compound & symmetry & method & volume [Å³/atom] & expt. \\
\hline
BaCu3PaSe5 & C2/m & r²SCAN & 25.0 & - \\
rhombohedral KY$_{2}$ThSb$_{2}$Te$_{2}$ & R3m & r²SCAN+rVV10 & 32.8 & - \\
Li3Mn3O8 & R-3m & r²SCAN & 9.5 & - \\
orthorhombic KHf$_{2}$Se$_{4}$ & Pnma & r²SCAN+rVV10 & 24.2 & - \\
rhombohedral ordered Ti$_{2}$OsIr$_{2}$Ge$_{0.75}$Si$_{1.25}$ & R3m & r²SCAN & 15.1 & - \\
trigonal Cu$_{3}$Mg$_{8}$SbO$_{12}$ & P-31m & HSEsol & 11.7 & - \\
monoclinic InSi$_{18}$As$_{6}$ & C2/m & r²SCAN & 23.3 & - \\
tetragonal CuIn$_{2}$PS$_{2}$ & I-4m2 & r²SCAN & 22.7 & - \\
monoclinic CoCr$_{3}$Cl$_{12}$ & C2/m & r²SCAN+U+rVV10 & 21.8 & - \\
rhombohedral Pt$_{3}$Sc$_{4}$GeO$_{14}$ & R-3m & r²SCAN & 10.7 & - \\
rhombohedral Y$_{4}$Rh$_{3}$Pt$_{9}$ & R-3m & r²SCAN & 18.0 & - \\
HgSi2O4 & P-3m1 & HSE06 & 20.9 & - \\
rhombohedral LiTa$_{3}$Os$_{4}$ & R-3m & r²SCAN & 15.3 & - \\
orthorhombic magnesium thiogallate & Pnma & r²SCAN+rVV10 & 19.4 & MgGa2S4 (C2/c): volume 20.81 Å³/atom (diffraction) \\
orthorhombic Pd$_{3}$Se & Cmcm & PBEsol & 15.9 & - \\
hexagonal Zr$_{4}$Mn$_{3}$Fe$_{3}$Ni$_{2}$ & P-6m2 & r²SCAN & 15.4 & - \\
trigonal SrCu$_{2}$SiS$_{4}$ & P3$_{1}$21 & r²SCAN & 19.9 & - \\
tetragonal Li$_{2}$BaO$_{2}$ & P4/mbm & HSE06 & 14.1 & - \\
tetragonal MnTiO$_{4}$ & P-42$_{1}$m & r²SCAN+U & 9.9 & - \\
LiCuZnAl & F-43m & r²SCAN & 12.9 & - \\
tetragonal TiMnCo$_{2}$Sb$_{2}$ & I-42d & r²SCAN & 16.8 & - \\
trigonal MnReAsO$_{7}$ & P-3 & r²SCAN+U+rVV10 & 12.7 & - \\
SrSnAs2 & R-3m & r²SCAN & 26.5 & - \\
CsBiMoO6 & Pnma & r²SCAN+U & 16.5 & - \\
BaSrTiO4 & Pnma & r²SCAN & 14.4 & - \\
cubic strontium indate & Fd-3m & r²SCAN & 15.2 & SrIn2O4 (Pnma): volume 13.10 Å³/atom (diffraction) \\
monoclinic Ag$_{3}$MgAu$_{6}$Al$_{2}$O$_{6}$ & Cm & r²SCAN & 13.4 & - \\
tetragonal Ba$_{40}$NbGeBi$_{14}$O$_{16}$ & I4/mmm & r²SCAN+rVV10 & 33.8 & - \\
rhombohedral Ba$_{2}$Ag$_{3}$C$_{8}$ & R-3m & r²SCAN+rVV10 & 17.1 & - \\
trigonal Cs$_{3}$ReO$_{5}$ & P3$_{1}$21 & HSE06 & 22.7 & - \\
triclinic NaGd$_{15}$Ti$_{15}$PO$_{48}$ & P1 & r²SCAN+U & 11.8 & - \\
triclinic Ga$_{15}$HfSn$_{7}$IrO$_{40}$ & P1 & r²SCANh & 12.0 & - \\